Formula  Symmetry  Theory  Volume per atom [A^3/atom]  experiment
orthorhombic tin(II) sulfide  Cmmm  PBE  23.0  SnS (Pnma): volume 24.54 Å³/atom (diffraction)
Mn3Ru  Cmcm  r2SCAN  13.9  -
rhombohedral cesium iodate  R3m  PBE  22.2  volume 20.37 Å³/atom (296 K, diffraction)
trigonal Ge2Sb2Te2Se3  P-3m1  r²SCAN+D4  27.4  -
tetragonal CsHg3Cl6  I4/mmm  r²SCAN+rVV10  28.7  -
orthorhombic PrCr2B6  Immm  PBE  9.5  -
tetragonal Na2CdCl4  P-4  r²SCAN+rVV10  25.6  -
tetragonal TmB2C2  P4/mbm  PBE  9.9  volume 9.86 Å³/atom (diffraction)
tetragonal TcSBr  I-4m2  r²SCAN+rVV10  20.6  -
ArTl2SiF6  I4/mmm  r2SCAN  18.4  -
tetragonal Ba4Fe3CrO8  P-4  r2SCAN  15.4  -
KRuAs  P4/nmm  r2SCAN  29.8  -
CaNiSi5  P4mm  r2SCAN  16.3  -
CrVO3  R32  r²SCAN+U  9.9  -
monoclinic HoCrN3  C2/c  PBE  13.3  -
orthorhombic ZnFeO2  Fdd2  r²SCAN+U  12.1  -